{"compound": "tetragonal Ta2W2Ru", "space_group": "#139", "system": "Mn substitutional on Ru, on 1 of 5 sublattice sites", "method": "DFT-HSE06", "remark": "doubtful: a missing or small moment may come from starting with too little spin, or none", "DOS near E_F (about ±0.4 eV) [states/eV per atom]": 0.364}
{"compound": "monoclinic PtCu5", "space_group": "#8", "method": "DFT-PBEsol", "DOS near E_F (about ±0.4 eV) [states/eV per atom]": 0.393}
{"compound": "stannite-type Cu2CdSnSe4", "experiment": "band gap 0.89 eV", "method": "DFT-HSE06", "remark": "doubtful", "theoretical widest DOS gap near the Fermi level E_F [eV]": 0.622}
{"compound": "tetragonal BaIn2Te4", "space_group": "#97", "method": "r2SCAN+D3(BJ)-ATM", "average volume per atom [Å³ per atom]": 37.7}
{"compound": "monoclinic Ti4TaAl5", "space_group": "#10", "system": "(110) face, film thickness 5.2 Å", "method": "DFT-PBEsol", "surface energy γ [J/m2]": 2.27}
{"compound": "orthorhombic CdMgZnO3", "space_group": "#36", "method": "CAM-B3LYP", "theoretical E_gap [eV]": 5.78}
{"compound": "tetragonal CsPbCl2Br", "space_group": "#127", "system": "(100) face, film thickness 7.7 Å", "method": "DFT-PBEsol", "IP [eV]": 5.96}
{"compound": "IrRhZnSn", "system": "film, in (110) orientation,, ≈9 Å thick, Ir → Ru substitution at the outermost Ir sites", "method": "DFT-HSE06", "work function φ [eV]": 4.70}
{"compound": "monoclinic Sr2AuIn3", "space_group": "#8", "system": "(010) face, film thickness 7.3 Å", "method": "HSE12", "theoretical E_gap [eV]": 0.00}
{"compound": "rhombohedral Ba4La3YTe8", "space_group": "#166", "system": "neutral interstitial La, supercell of 32 atoms", "method": "DFT-r2SCAN", "DOS near E_F (about ±0.4 eV) [states/eV per atom]": 0.548}
{"compound": "tetragonal TaPO5", "space_group": "#129", "system": "Ge substitutional on P, on 1 of 8 sublattice sites", "method": "vdW-DF-cx", "theoretical widest DOS gap near the Fermi level E_F [eV]": 3.736, "theoretical occupied-unoccupied gap [eV]": 0.000}
{"compound": "orthorhombic Hf2TiNbSi8", "space_group": "#21", "system": "neutral Nb on the Hf site, 36-atom supercell, elemental reference states", "method": "DFT-HSE06", "remark": "doubtful: it includes the strain energy of another functional's geometry", "formation energy [eV]": -0.32}
{"compound": "monoclinic Fe2Co4Pd3Pt3", "space_group": "#8", "method": "EAM (force field)", "B_0 [GPa]": 204}
{"compound": "tetragonal Pt3Ag2", "space_group": "#139", "method": "TASK", "DOS near E_F (about ±0.2 eV) [states/eV per atom]": 1.009}
{"compound": "monoclinic BaN3Cl", "space_group": "#11", "system": "(010) face, film thickness 6.7 Å", "method": "DFT-HSE06", "electron affinity χ [eV]": 1.03}
{"compound": "Cr2Pd9Sb", "space_group": "P4/mmm", "system": "neutral C interstitial, 24-atom cell", "method": "DFT-r2SCAN", "largest host-atom relaxation distance [Å]": 0.194}